| Formula | Symmetry | System | Functional | Remark | Calculated VBM–CBM gap [eV] | observed |
|---|---|---|---|---|---|---|
| (1 0 0) Pt2FeZr5 surface | Pbam | 3.6 Å thick | PBEsol | - | 0.00 | - |
| ZnMg5GeO8 | Immm | - | PBEsol | - | 3.44 | - |
| CaSn2Te3 | P-3m1 | (11-20) surface, 8.9 Å film | HSE06 | - | 1.61 | - |
| SnSCNF | Pnma | - | HSE06 | - | 3.55 | - |
| CsAgSnCl6 | P312 | (11-20) surface, 13.6 Å film | PBEsol | - | 1.70 | - |
| (11-20) Al2GaLa2Ge surface | P-6m2 | 6.5 Å thick | PBEsol | - | 0.00 | - |
| Pt4Ag | - | (101) film, about 10 Å thick ({531} on the underlying cubic axes), with Pd for the outermost Pt | HSE06 | - | 0.00 | - |
| GdTe2 | P4/nmm | (100) surface, 11.0 Å film | r²SCAN | - | 0.00 | - |
| Pt2Ni2Co | C2 | - | PBEsol | - | 0.00 | - |
| (1 1 0) SnNiPdTi surface | F-43m | 8.8 Å thick | LDA | - | 0.00 | - |
| eta-Ti3N2 | R-3m | - | LDA | - | 0.00 | - |
| PtCoSi | P4/nmm | - | HSE06 | - | 0.00 | - |
| LaBS3 | P21/m | - | HSE06 | - | 2.28 | LaBS3 (Pna21): band gap = 2.9 eV (powder, diffuse reflectance) |
| Co3Ti2Y | P4/mmm | - | PBEsol | - | 0.00 | - |
| (0001) Al3Rh surface | P6_3/mmc | 11.6 Å thick | r²SCAN | - | 0.00 | - |
| IrB2 | Pmmn | (100) surface, 4.7 Å film | r²SCAN | - | 0.00 | - |
| (11-20) HfTeH2 surface | R3m | 7.1 Å thick | HSE06 | - | 1.72 | - |
| NiSc | Pm-3m | - | TM | - | 0.00 | - |
| (1 1 0) Tl2Se5 surface | C2/m | 12.3 Å thick | WC | - | 0.77 | - |
| GdCuS2 | P21/c | (110) surface, 9.3 Å film | HSE06 | - | 2.22 | - |
| Co4Ta3Ge2Si2 | Immm | - | HSE06 | - | 0.00 | - |
| Hf2AlB6 | P6/mmm | (10-10) surface, 18.5 Å film | r²SCAN | - | 0.00 | - |
| AgCs4Br3 | Cmmm | - | DD-r2SCANH | - | 3.72 | - |
| La2Al4Sn3Si | Amm2 | - | HSE12s+SOC | - | 0.00 | - |
| (1 0 0) Pt8Co surface | I4/mmm | 8.2 Å thick | r²SCAN | - | 0.00 | - |
| Pt4S3Se5 | Cm | - | r2SCAN+D3(BJ) | doubtful: the gap is so narrow that the bands may be crossed or inverted | 0.14 | - |
| (1 0 0) PtZr2Si2 surface | P4/mbm | 6.3 Å thick | r2SCAN+SOC | doubtful: the gap is so narrow that the bands may be crossed or inverted | 0.10 | - |
| (10-10) Pt5Co surface | P-62m | 4.1 Å thick | HISS | - | 0.00 | - |
| VPt | P4/mmm | (101) surface, 19.8 Å film | TM | - | 0.00 | - |
| ordered SrSn0.75Si0.25 | Pmm2 | - | PBEsol | - | 0.00 | - |
| (0 0 1) IrSc2O6 surface | P4_2/mnm | 9.3 Å thick | HSE06 | - | 0.00 | - |
| Cd2SnBr6 | C2/m | - | HISS+SOC | - | 3.47 | - |